Simulation summary

Task: estimate the HSE06 result for tetragonal KN3 (space group I4/mcm).
Answer: formation energy -0.06 eV per atom
Experiment gives KN3 (I4/mcm) a formation enthalpy of 1.381 kJ/mol (thermochemical measurement).

Q: What does DD-RSH-CAM with spin-orbit coupling give for vacancy-ordered double perovskite Cs2SnBr6 (space group Fm-3m) (on the r2SCAN+rVV10 structure)?
A: The theoretical band gap is 3.70 eV.

Q: What does LAK give for orthorhombic SiSe2 (space group Ibam)?
A: The lattice constant a is 6.058 Å, the lattice constant b is 10.068 Å and the lattice constant c is 5.907 Å.
As measured, SiSe2 (Ibam) has a = 5.998, b = 9.669, c = 5.851 Å (diffraction, on the paper's own axes).

Task: estimate the HSEsol result for zinc-blende indium monoarsenide (space group F$\bar{4}$3m, #216).
Answer: Debye temperature 257 K
In experiments on it, the Debye temperature is 249 K (sphalerite, 0 K).

Task: estimate the PET-MAD, Reuss's bound at 300 K, on a structure that the potential relaxed and DFT didn't result for orthorhombic Re$_{3}$B (space group Cmcm, #63).
Answer: bulk modulus 272 GPa
In experiments on it, the bulk modulus is 393 GPa (synchrotron X-ray diffraction under pressure).

Q: What does optB86b-vdW give for monoclinic LaSbS$_{2}$Br$_{2}$ (space group P2$_{1}$/c, #14)?
A: The lattice constant a is 8.779 Å, the lattice constant b is 9.197 Å, the lattice constant c is 17.071 Å and the cell angle β is 104.54 degrees.

Task: estimate the G0W0 from HSE06 result for triclinic Ba$_{6}$Al$_{4}$(B$_{6}$O$_{13}$)(B$_{6}$O$_{14}$)(BO$_{3}$)$_{2}$ (space group P$\bar{1}$, #2) (structure from r2SCAN relaxation).
Answer: theoretical least direct gap 8.04 eV

Q: What does r2SCAN+rVV10 give for chromium aluminium carbide MAX phase (space group P6$_{3}$/mmc, #194)?
A: The bulk modulus is 170 GPa.
When Cr2AlC (P63/mmc) is measured, the bulk modulus is 165 GPa (powder, synchrotron X-ray diffraction in diamond-anvil cell).

Q: What does optB86b-vdW give for CsCl-type HfRh?
A: The lattice constant a is 3.245 Å.
Measurements on HfRh (Pm-3m) find a = 3.227 Å (experimental value quoted from Pearson's Handbook).

Task: estimate the optB86b-vdW result for Ti2Ag (space group I4/mmm).
Answer: volume 16.9 Å³ per atom

Task: estimate the rVV10 result for tongbaite (trichromium dicarbide).
Answer: spin moment of Cr 0.00 μB and spin moment of C 0.00 μB

Q: What does vdW-DF3-opt2 give for zinc-blende aluminium arsenide (remark: without LO-TO splitting)?
A: The highest zone-center phonon frequency is 350 cm⁻¹.
Experiment gives AlAs (F-43m) a highest zone-centre phonon of 363 cm⁻¹ (zinc blende, Raman).

Q: What does r2SCAN give for rhombohedral cesium tribromogermanate (space group R3m, #160)?
A: The lattice constant a is 7.940 Å and the lattice constant c is 10.085 Å.
Experiment gives it a = 7.905, c = 9.976 Å (powder X-ray diffraction).

Task: estimate the r2SCANh result for alpha-iron tetraphosphide.
Answer: lattice constant a 4.611 Å, lattice constant b 13.602 Å, lattice constant c 6.983 Å and cell angle β 101.56 degrees

Task: estimate the HSE06 result for clinopyroxene LiCrGe$_{2}$O$_{6}$ (space group P2$_{1}$/c, #14).
Answer: formation energy -1.97 eV per atom

Task: estimate the optB88-vdW result for pyrite FeS2 (space group Pa-3).
Answer: formation energy -0.63 eV per atom
When it is measured, the formation enthalpy is -177.5 kJ/mol (298 K).

Task: estimate the HSEsol result for cubic Pd$_{2}$ZrGa (space group Fm$\bar{3}$m, #225).
Answer: formation energy -0.89 eV per atom

Task: estimate the HSEsol result for cubanite (CuFe2S3) (space group Pnma).
Answer: theoretical band gap 1.77 eV

Q: What does PBE0 give for chromite (FeCr$_{2}$O$_{4}$)?
A: The lattice constant a is 8.368 Å.
As measured, it has a = 8.377 Å (diffraction).

Task: estimate the AM05 result for fcc nickel.
Answer: net magnetic moment 0.64 μB per atom
Measurements on it find a saturation moment per atom of 0.6 μB (bulk).

Q: What does r2SCAN+D4 give for cubic sodium wolframate (space group Fd$\bar{3}$m, #227)?
A: The lattice constant a is 9.056 Å.
When it is measured, a = 9.13 Å (298 K, time-of-flight neutron powder diffraction).

Task: estimate the PBE+D3 result for hexagonal zirconium(III) chloride (space group P6$_{3}$/mcm, #193).
Answer: volume 26.3 Å³ per atom
Measurements on ZrCl3 (C2/m) find a volume of 40.84 Å³/atom (diffraction).

Task: estimate the r2SCAN0 result for scheelite-type sodium metaperiodate (remark: of the electrons alone, at long wavelengths).
Answer: refractive index 1.65 and birefringence 0.0341
In experiments on it, the refractive index is 1.705 (powder, at 589 nm, in the basal plane, grain immersion in white light).

Task: estimate the rVV10 result for hexagonal Mn$_{3}$Sn (space group P6$_{3}$/mmc, #194).
Answer: formation energy 0.14 eV per atom